tetragonal stannous oxide; LDA; D(E) averaged from about 0.4 eV below to about 0.4 eV above EF: 0.055 states/eV per atom; structural energy difference relative to the Cmc21 form: -144.6 meV per atom
Se1 Si1 Sr3 (P3m1), pressurized to 4 GPa; GLLB-SC; harmonic mean of the directional hole effective masses: 0.798 m0
cinnabar-type mercuric telluride; LDA; theoretical direct gap Eg,dir: 0.546 eV [lab value: HgTe (F-43m): band gap 0.0 eV (300 K)]
ordered Sn0.5Si0.5O2 (Cmmm), biaxial ε∥ = -1.5%, (001) plane; PET-MAD-S 1.6 (machine-learned potential); strain energy per atom: 6.445 meV per atom; ⟨σ∥⟩ (tension positive): -7.143 GPa
S2 Se2 Ta1 W1 (Pm); r²SCAN+D3(BJ); enthalpy of formation: -0.93 eV atom⁻¹
CuVS2 (copper vanadium sulfide) (P-3m1); MACE-MPA-0 (machine-learned potential) (remark: not the ground state); Voigt–Reuss–Hill shear modulus: 26.06 GPa; VRH Young's modulus: 70.19 GPa; C11: 111.8 GPa; C12: 38.28 GPa; C13: 63.79 GPa; C33: 152.4 GPa
ordered In0.5Al0.5N (P3m1), +1% biaxial strain parallel to (0001), zero out-of-plane strain; PBEsol; average electron effective mass: 0.14 m0
Mg3 Se1 Te2 (Imm2), biaxial ε∥ = +0.75%, (010) plane; LAK; strain energy per atom: 0.787 meV per atom; ⟨σ∥⟩ (tension positive): 0.541 GPa
C14 TaMn2, biaxial ε∥ = -1.6%, (0001) plane; CHGNet 0.3.0 (machine-learned potential); V/N: 13.0 Å3/atom [lab value: unstrained TaMn2 (P63/mmc): volume 13.26 Å³/atom (diffraction)]
Ca2CdSb (calcium cadmium antimonide) (Amm2); LDA; B0: 44 GPa
CoPd2Si6 (cobalt palladium silicide) (Immm); LDA; D(E) averaged from about 0.2 eV below to about 0.2 eV above EF: 0.242 states/eV per atom
HgGeSb2Te5 (P3m1); rev-vdW-DF2; lattice parameter a: 4.333 Å; lattice parameter c: 16.74 Å; crystal density: 7.046 g/cm3; avg. NN distance rNN: 3.027 Å
vanadium(III) bromide, nanosheet, isotropic in-plane strain of +1.5%; PBEsol; E_vac − EF: 5.50 eV
wurtzite indium(III) nitride, uniaxially strained by +1.5% along [1-100]; r2SCAN (remark: without LO-TO splitting); ω_max(Γ): 567 cm-1 [lab value: InN (F-43m): highest zone-centre phonon 457 cm⁻¹ (film, Raman scattering)]
VNiSi (vanadium nickel silicide) (F-43m); r2SCAN; net magnetization: 0.33 μB/atom
Fe1 H1 Se2 (Cmcm); LDA; theoretical band gap: 0.00 eV
MnCoB2 (manganese cobalt boride) (Pmn21), +1.6% [100] uniaxial strain, lateral dimensions fixed; PBE; D(E) averaged from about 0.2 eV below to about 0.2 eV above EF: 0.500 states/eV per atom; spin polarization P close to the Fermi level: -48.91 %; maximum spin magnetic moment on a single atom: 1.802 μ_B; strain energy per atom: 2.944 meV per atom; uniaxial stress (+ tensile, − compressive): 7.440 GPa
InFe2GaO5 (indium iron gallium oxide) (C2/c); r2SCAN; net magnetization: 0.90 μB/atom
ScTaNi2Ga2 intermetallic (Pmc21); r2SCAN; crystal density: 9.020 g/cm3; avg. NN distance rNN: 2.494 Å; lattice parameter a: 4.119 Å; lattice parameter b: 7.109 Å; lattice parameter c: 6.071 Å; average first-shell bond length around the Ni site: 2.707 Å
Cd6S2SeTe3 (Cm); Stillinger-Weber (force field); V/N: 29.6 Å3/atom
gallium antimonide (I-4m2), uniaxially strained by -1.5% along [110]; LAK; D(E) averaged from about 0.2 eV below to about 0.2 eV above EF: 0.393 states/eV per atom; Fermi-surface average of vF: 11.85 10⁵ m/s; uniaxial stress (+ tensile, − compressive): -1.214 GPa
ZrSn3S8 (zirconium tin sulfide) (R-3m), biaxial ε∥ = +0.75%, (0001) plane; PBE; theoretical direct gap Eg,dir: 0.764 eV
CrMnB8 (chromium manganese boride) (P2/m); MS2 (remark: doubtful: it includes the strain energy of another functional's geometry); enthalpy of formation: -0.22 eV atom⁻¹
rock-salt tin monotelluride (Fm-3m), pressurized to 1 GPa; PET-OMat-S (machine-learned potential); V/N: 32.1 Å3/atom [lab value: SnTe (Fm-3m) at ambient pressure: volume 31.55 Å³/atom (diffraction)]